Simulation summary

B19 MoPt, -1% [100] uniaxial strain by GGA-PBEsol -> volume 14.8 Å³ per atom
LiVPtZn in F4̄3m by DFT-LDA -> longitudinal speed of sound in a polycrystal 5.104 km/s, transverse speed of sound in a polycrystal 2.689 km/s, elastic Debye temperature 383.2 K
Ag₁₂In₃Au in Im3̄m by r²SCAN -> volume 18.1 Å³ per atom
NaInSnF₆ in P312 by TASK -> mean electron effective mass 0.92 electron masses
Y₂Cr₂C₃ in C2/m by DFT-LDA (remark: doubtful: it includes the strain energy of another functional's geometry) -> formation energy -0.38 eV per atom
NbW₂CN₂ in Amm2, uniaxial ε_[100] = -3%, ε_⊥ = 0 by r²SCAN -> mean distance to the nearest neighbour 2.168 Å, shortest distance from N to its first shell of neighbours 2.166 Å, longest distance from N to its first shell of neighbours 2.206 Å
Y₄NO₃ in Pm3̄m by GAM -> formation energy -2.03 eV per atom
In₅GaP₂As₄ in P4mm by r²SCAN -> lattice constant a 3.951 Å, lattice constant c 16.68 Å, density 6.409 g/cm³, mean distance to the nearest neighbour 2.703 Å, shortest distance from P to its first shell of neighbours 2.671 Å, longest distance from P to its first shell of neighbours 2.794 Å
Sr₂MgAl₃ in Cm by HSE -> calculated band gap 0.00 eV
HfMnCoRh in F4̄3m by PBEsol+DMFT -> largest lasting moment of a d shell in the paramagnet 3.835 μB, largest instantaneous moment of a d shell 3.947 μB
ordered LaZn₁.₅Hg₂.₅ in C2 by r²SCAN -> volume 23.4 Å³ per atom
Sn₃Cd₂SeTe₄ in R3m, at the lattice parameters of Sn₃Zn₂SeTe₄ by r²SCAN -> calculated band gap 0.00 eV
ordered SnWS₁.₅Se₂.₅ in P3m1 by SevenNet-l3i5 (machine-learned potential) (remark: doubtful: it includes the strain energy of another functional's geometry) -> formation energy -0.28 eV per atom
ordered ZrSi₀.₅Ge₀.₅O₄ in Pmma by r²SCAN -> calculated band gap 1.98 eV
In3Ga3S2Te4 in Cm by r2SCAN+D3(BJ) -> volume 30.8 Å³ per atom
AgPd2Sn4 in R-3m, on the lattice of AgCu2Sn4 by MS1 -> calculated band gap 0.00 eV
alpha-UH₂O₄, biaxially strained by +1% in the (100) plane by GGA-PBEsol -> hole mass (harmonic mean over directions) 1.797 m_e, energy relative to the unstrained cell 0.764 meV/atom, mean in-plane stress, positive in tension 1.144 GPa
orthorhombic iron disilicide, biaxially strained by -3% in the (010) plane by CHGNet 0.3.0+D3(BJ) (machine-learned potential) -> volume 11.8 Å³ per atom [experiment: unstrained FeSi2 (Cmce): volume = 12.54 Å³/atom (diffraction)]
NaMoIn₂F₆ in Fm3̄m by GGA-PBEsol -> volume 15.7 Å³ per atom
Ti₂Au₂C in R3̄m by r²SCAN -> volume 14.7 Å³ per atom
CaK₂I₄ in C2/m by HSEsol (remark: doubtful) -> mean electron effective mass 0.62 electron masses
phase III disodium sulfate by HSE06@PBE -> calculated smallest direct gap 7.219 eV
Rb₂CsNbO₄ in I4̄2m by PBE0 -> calculated smallest direct gap 5.592 eV
Rb2AgCrI6 in P-3m1 by SevenNet-l3i5 (machine-learned potential) -> volume 42.6 Å³ per atom